DFT results

SrPbSn₂O₆ [I4̄2m, No. 121] by r2SCAN => volume per atom 13.4 A^3/atom
SnTe [P6₃/mmc, No. 194] by SCAN (remark: doubtful: it includes the strain energy of another functional's geometry) => ΔE relative to I4/mmm 8.27 meV/atom
Ag₅Al₂ [I4/mmm, No. 139], at a pressure of 2.5 GPa by LDA => reflectance R at λ = 589 nm 66.93 %, refractive index at 589 nm 1.809, absorption index k at 589 nm 3.740, refractive index at 193 nm 1.131, absorption index k at 193 nm 1.304
RbNa₂P [Pmmn, No. 59] by SCAN+rVV10 => calculated minimum direct energy gap 0.657 eV
ZrAlFe₂Ir₂Ga₂ [P4̄m2, No. 115] by MACE-MPA-0 (machine-learned potential) => volume per atom 14.4 A^3/atom
PtPdSi [P4/nmm] by r2SCAN => volume per atom 15.1 A^3/atom
Ba₂Hg₄Si₃GeO₁₄ [Pm, No. 6] by LDA => hole eff. mass (directional harmonic avg.) 2.433 m_0
CsInSe [P4/nmm, No. 129] by SevenNet-0 (machine-learned potential) => volume per atom 38.0 A^3/atom
SrZnC2O6 [R-3] by HSE06 => calculated minimum direct energy gap 6.754 eV, hole eff. mass (directional harmonic avg.) 2.784 m_0
ScPd3 [Pm-3m], on the lattice of CmPd3 by HSE06 => calculated band gap 0.00 eV
YSeO₃F [P1̄, No. 2] by vdW-DF-cx (remark: doubtful: it includes the strain energy of another functional's geometry) => formation energy per atom -2.36 eV per atom
cubic perovskite SrHfO₃ by LDA => calculated band gap 3.62 eV; vs lab value: band gap 6.1 eV (cubic perovskite)
CsKAu2Cl8 [C2] by HSE06 => calculated band gap 3.37 eV
SnSTe [Aem2, No. 39] by rev-vdW-DF2 (remark: doubtful: a label or description may not fit the structure that was computed) => DOS near E_F (about ±0.4 eV) 0.452 states/eV per atom
ScPtNiGe₂ [I4̄m2, No. 119] by PBEsol => DOS near E_F (about ±0.2 eV) 0.771 states/eV per atom
Ag2FeCuP2O8 [P-4], +3% uniaxial strain along [001], other dimensions held by SevenNet-0 (machine-learned potential) (remark: doubtful: it relaxed to a cell whose proportions differ from the given one's by over 8%) => strain energy 1.434 meV/atom, uniaxial normal stress (compression negative) 1.044 GPa
WC [P6₃/mmc, No. 194] by HSE06 (remark: doubtful) => avg. Fermi velocity v_F 5.540 10⁵ m/s
La2Ag3Al [Fmmm], +2.25% shear strain between [001] and [010] by r2SCAN => DOS near E_F (about ±0.4 eV) 0.757 states/eV per atom, strain energy 0.983 meV/atom, shear stress τ 0.575 GPa
TaMnSe5 [P21/m], +1.5% uniaxial strain along [010] by rVV10 (remark: not the ground state) => volume per atom 22.7 A^3/atom
RbCsSc₂S₄ [P6̄m2, No. 187] by BLYP (remark: doubtful: it includes the strain energy of another functional's geometry) => formation energy per atom -1.90 eV per atom
ZrTiCu [Cmmm] by PBEsol (remark: without LO-TO splitting) => ω_max(Γ) 252 cm-1
La₂Pt₃ZnSb₄ [P4̄m2, No. 115] by MACE-MPA-0 (machine-learned potential) => lowest zone-centre optic mode frequency (negative when imaginary) -58.25 cm-1
CdLaAu2Zn2 [P-3m1], +2.25% uniaxial strain along [11-20] by BLYP => DOS near E_F (about ±0.2 eV) 0.545 states/eV per atom
CuAl2-type FeGe₂ by WC => DOS near E_F (about ±0.2 eV) 0.481 states/eV per atom, spin polarisation in the vicinity of the Fermi level -13.92 %, maximum local spin moment 1.288 Bohr magnetons; vs lab value: ordered moment 1 μB (for Fe, 4.2 K, approximate)
RbAgPtF₆ [P312, No. 149] by PBEsol => volume per atom 19.0 A^3/atom
Mn₂Fe₃Pt₅ [P4/mmm, No. 123] by vdW-DF-cx (remark: not the ground state) => DOS near E_F (about ±0.2 eV) 0.753 states/eV per atom, spin polarisation in the vicinity of the Fermi level -25.72 %, maximum local spin moment 3.665 Bohr magnetons
InAl₃SbAs₃ [P3m1, No. 156], +2% biaxial strain in (0001), no Poisson relaxation by r2SCAN => hole eff. mass (directional harmonic avg.) 0.230 m_0, strain energy 9.715 meV/atom, average in-plane stress (tensile positive) 2.905 GPa
AgNa₂AsS₄ [Pmn2₁, No. 31] by TASK => hole eff. mass (directional harmonic avg.) 1.260 m_0
AuSbSe [C2/m, No. 12] by PET-OMAD-S (machine-learned potential) => volume per atom 24.7 A^3/atom
KZrTe₂ [R3m, No. 160] by PBEsol (remark: without LO-TO splitting) => ω_max(Γ) 226 cm-1
AgGaSe₂ [P4₂/m, No. 84] by HSE06 => calculated minimum direct energy gap 3.653 eV, median of the energy distribution of optical transitions 6.754 eV; vs lab value: AgGaSe2 (I-42d): band gap 1.83 eV
Al₂SeSCl₂ [Pm, No. 6], +1.2% uniaxial strain parallel to [010] by rev-vdW-DF2 => median of the energy distribution of optical transitions 7.089 eV